First-principles data

| formula | space group | method | result | experimental value |
|---|---|---|---|---|
| Cr₁₁Se₁₈ | P2/m, No. 10 | r2SCAN | shear modulus μ 26 GPa; modulus of elasticity in tension 66 GPa | - |
| NiIrSb₂ | P-3m1, No. 164 | r2SCAN | mass density 11.14 g cm⁻³; energy above the convex hull of competing phases 58 meV atom⁻¹; E_coh per atom 4.48 eV per atom; electronic DOS g(EF) 0.42 per eV per atom | - |
| (11-20) hexagonal Y₃Ge₅ surface | P-62c, No. 190 | r2SCAN | E_surf 1.00 J/m² | - |
| thiospinel CuIr2S4 | Fd-3m | r2SCAN+rVV10 | cell volume per atom 16.9 Å3/atom | volume = 17.05 Å³/atom (295 K, diffraction) |